Simulation summary

SevenNet-0 (machine-learned potential) run on tetragonal UIrGa5 (space group P4/mmm), +0.5% uniaxial strain parallel to [100] finished: volume = 18.3 Å³/atom; vs lab value: unstrained UIrGa5 (P4/mmm): volume = 17.96 Å³/atom (diffraction)
PET-OMAD-S (machine-learned potential) run on rhombohedral V2Ta3Nb2C7 (space group R3m), +2.4% uniaxial strain parallel to [0001] finished: volume = 10.5 Å³/atom
r2SCAN+D4 run on CsAgO (space group I4/mmm) finished: volume = 26.7 Å³/atom; vs lab value: volume = 26.96 Å³/atom (diffraction)
TM run on tetragonal CaAg2Ge2 (space group I4/mmm), (001) biaxial strain, ε = +4.5% finished: volume = 20.6 Å³/atom; vs lab value: unstrained CaAg2Ge2 (I4/mmm): volume = 20.49 Å³/atom (diffraction)